First-principles data

HSE06+D3 gives ScCrS₃ (scandium chromium sulfide) (P6₃22) a formation energy of -1.60 eV/atom.
r²SCAN+rVV10 predicts that Pd₃S₄Cl₂ (C2/m) has a formation energy of -0.47 eV/atom.
r2SCAN predicts that Cs₂RbSrBr₅ (cesium rubidium strontium bromide) (P2₁/m) has a formation energy of -2.12 eV/atom.
r2SCAN gives uranium(IV) oxide (Immm) a formation energy of -3.67 eV/atom. Experimentally, UO2 (Fm-3m) has a formation enthalpy of -1085 kJ/mol, or -3.748 eV/atom (298 K).
r²SCAN+U gives Ra₃Ni₃O₈ (radium nickel oxide) (P-3m1) a formation energy of -1.67 eV/atom.
PBE gives LaCoGe₃ (lanthanum cobalt germanide) (I4mm) a formation energy of -0.61 eV/atom.
PBE gives the Sc-Sn compound Sc₅Sn₃ (P6₃/mcm) a formation energy of -0.69 eV/atom.
r2SCAN gives trivanadium heptoxide (C2) a formation energy of -2.45 eV/atom. When V3O7 (C2/c) is measured, the formation enthalpy is -2327.9 kJ/mol, or -2.4127 eV/atom (298 K).
r²SCAN+rVV10 predicts that CsNaP2S6 (C2) has a formation energy of -0.77 eV/atom.
HSE06 predicts that TlVCl3 (Pm-3m) has a formation energy of -1.53 eV/atom.
r2SCAN predicts that Li₈N₂Te (I4₁md) has a formation energy of -0.68 eV/atom.
PBE predicts that güggenite (Cu₂MgO₃) has a formation energy of -1.22 eV/atom.
PBE predicts that LiMnPtSn (F-43m) has a formation energy of -0.44 eV/atom.
r²SCAN+rVV10 gives PdICl (Pca2₁) a formation energy of -0.46 eV/atom.
r2SCAN gives the Y-Ni-Sn compound YNi₆Sn₆ (P6/mmm) a formation energy of -0.25 eV/atom.
r2SCAN predicts that CeThNi4Al2 (P-6m2) has a formation energy of -0.53 eV/atom.